Task: estimate the r2SCAN result for MgPb3S2SeTe (I4mm) (+0.8% uniaxial strain along [110]).
Answer: cell volume per atom 28.3 Å3/atom

Q: What does optB88-vdW give for L12 Pt₃Al?
A: The cell volume per atom is 15.1 Å3/atom.

Task: estimate the r2SCAN result for Ag₂InAsS₄ (C2, monoclinic).
Answer: cell volume per atom 24.5 Å3/atom

In experiments on unstrained KNbO3 (P4mm), the volume is 12.98 Å³/atom (diffraction).
Q: What does LDA give for cubic perovskite KNbO₃ (+1% uniaxial strain along [001])?
A: The cell volume per atom is 12.5 Å3/atom.

Q: What does SevenNet-0 (machine-learned potential) give for LaLuK₂F₈ (P4/mmm, tetragonal)?
A: The cell volume per atom is 16.2 Å3/atom.

Task: estimate the HSE06 result for CrN2 (P63/mmc).
Answer: cell volume per atom 7.6 Å3/atom

Q: What does PET-OMat-S (machine-learned potential) give for Nb₂FeIr₃ (Cmmm, orthorhombic)?
A: The cell volume per atom is 15.0 Å3/atom.

Q: What does r2SCAN give for RbMgAgTe₂ (Cmme, orthorhombic)?
A: The cell volume per atom is 34.9 Å3/atom.

Task: estimate the SevenNet-0 (machine-learned potential) result for ordered Ba₀.₅Ca₀.₅ZrO₃ (P4/mmm, tetragonal).
Answer: cell volume per atom 14.9 Å3/atom

Q: What does r2SCAN give for Lu2ScAlO6 (C2/m) (+1.5% uniaxial strain along [010])?
A: The cell volume per atom is 11.2 Å3/atom.

Q: What does r2SCAN+SOC give for AuPbAs (P2₁3, cubic)?
A: The cell volume per atom is 23.5 Å3/atom.

Task: estimate the optPBE-vdW result for Zr2Ir3CuSi4 (P-4m2) (+1% biaxial strain in the (001) plane).
Answer: cell volume per atom 16.1 Å3/atom

Task: estimate the PBEsol result for MoMn₂Al₅ (I4/mmm, tetragonal) (-4.5% uniaxial strain along [100]).
Answer: cell volume per atom 13.6 Å3/atom

Q: What does PET-OMAD-S (machine-learned potential) give for HfNi2Ru4Zn (Amm2)?
A: The cell volume per atom is 13.5 Å3/atom.

Task: estimate the SevenNet-0 (machine-learned potential) result for Ba5ZnCd5 (Amm2).
Answer: cell volume per atom 36.6 Å3/atom

Task: estimate the PBEsol result for Pt₅PbGe (P4/mmm, tetragonal).
Answer: cell volume per atom 16.6 Å3/atom